Computed values

Calculations on InCuTa₂O₆ (space group R32) with GGA-PBEsol yield a formation energy of -2.05 eV per atom.
Calculations on Sr3MnVO6 (space group R-3c) with PBE+U yield a volume of 14.0 Å^3/atom.
With r²SCAN, we obtain for LaZr₃Si₄ (space group Pm) ((001) in-plane biaxial strain of -0.75%) a volume of 19.5 Å^3/atom.
Calculations on wurtzite InAs (space group P63mc) (-1.5% biaxial strain in the (0001) plane) with PET-OMAD-S (machine-learned potential) yield a lowest zone-center optical phonon frequency (negative if imaginary) of 37.15 cm-1.
With HSE06@PBE, we obtain for Y2TaNbO8 (space group Immm) a theoretical Eg (direct) of 4.474 eV.
With GGA-PBEsol, we obtain for hcp Hf (space group P63/mmc) (remark: doubtful) a volume of 21.7 Å^3/atom. Experimentally, it has a volume of 22.35 Å³/atom (diffraction).
With GGA-PBEsol, we obtain for MnCoNi₂B₂ (space group Fmm2) a net magnetization of 0.40 μB/atom.
Calculations on RuPt (space group P6̄m2) (under 8 GPa) with GGA-PBEsol yield a volume of 13.8 Å^3/atom.